Computed values

crystal, space group, case, method, remark, result, experiment
MoNiAl2, Fm-3m, -, BEEF-vdW, -, lowest optical-branch frequency at the BZ center (negative for an imaginary mode) 183.7 cm-1, -
Ti8PbGe3, Imm2, at 2.5 GPa, PET-MAD-S 1.6 (machine-learned potential), -, cell volume per atom 16.2 A^3/atom, -
RbCsPtF6, P312, -, DFT (r2SCAN), -, cell volume per atom 22.0 A^3/atom, -
Ga2PSb, Pmc21, -, DFT (PBEsol), -, cell volume per atom 24.0 A^3/atom, -
alpha-Li3BN2, -, at 10 GPa, DFT (PBEsol), -, volumetric change -10.88 %, -
MgAl2Se4, P-42m, -, DFT (r2SCAN), -, density ρ 3.696 g cm⁻³; ⟨d_NN⟩ 2.434 Å; a 5.464 Å; c 5.932 Å; mean bond length between the Al site and its 4 nearest neighbours 2.412 Å, -
B2NP, Pmc2_1, -, DFT (r2SCAN), -, cell volume per atom 8.7 A^3/atom, -
BaVAsO6, P312, -, evGW0@PBEsol, -, computed smallest direct gap 3.805 eV, -
Sc6GaN7, I4/mmm, -, DFT (PBEsol), -, formation energy per atom -1.77 eV per atom, -
Co4RuWSi4, Cmmm, -, r²SCAN+rVV10, -, D(E) averaged from about 0.4 eV below to about 0.4 eV above E_F 0.798 states/eV per atom, -
PbZn4S2Se3, R3m, on the lattice of HgZn4S2Se3, r²SCAN+rVV10, -, computed E_g 1.17 eV, -
hexagonal delafossite ScCuO2, -, -1% uniaxial strain along [0001], DFT (PBEsol), -, cell volume per atom 12.5 A^3/atom, "unstrained ScCuO2 (P63/mmc): volume 12.79 Å³/atom (300 K, diffraction)"
MgO2, Pa-3, -1.5% uniaxial strain along [001], DFT (r2SCAN), -, lowest optical-branch frequency at the BZ center (negative for an imaginary mode) 224.9 cm-1, -
ordered Ta0.5Nb0.5Pt5, C2/m, -, hybrid DFT (HSE06), -, cell volume per atom 15.4 A^3/atom, -
Y2TeH4, R-3m, -, WC, doubtful, average electron effective mass 0.58 m0, -
MgSnF6, C2/m, -, WC, -, formation energy per atom -2.90 eV per atom, -
wolframite-type InVO4, -, -1.5% biaxial strain in the (001) plane, DFT (PBEsol), -, static k value 34.9, -
Y4Te3S4, C2/m, +1.2% shear strain between [100] and [010], hybrid DFT (HSE06), -, computed smallest direct gap 2.187 eV, -
ordered Mg0.5Cd0.5Se0.25Te0.75, Fmm2, -, HISS, -, computed smallest direct gap 2.568 eV, -
Au2In, I4/mcm, -, SCAN, -, computed E_g 0.00 eV, -
Sc3CoAl3Ge2, P-62m, -, SevenNet-l3i5 (machine-learned potential), without LO-TO splitting, highest Γ-point phonon frequency 377 cm-1, -
Ni6TaSb, Cmmm, -, DFT (PBEsol), -, bulk modulus B_0 219 GPa, -
PbHg2MgTe4, I-4, -, DFT-LDA, without LO-TO splitting, highest Γ-point phonon frequency 250 cm-1, -
LaMn2Ge2N, Cmmm, "+2% biaxial strain in the (001) plane, other dimensions held", DFT (r2SCAN), -, computed E_g 0.00 eV, -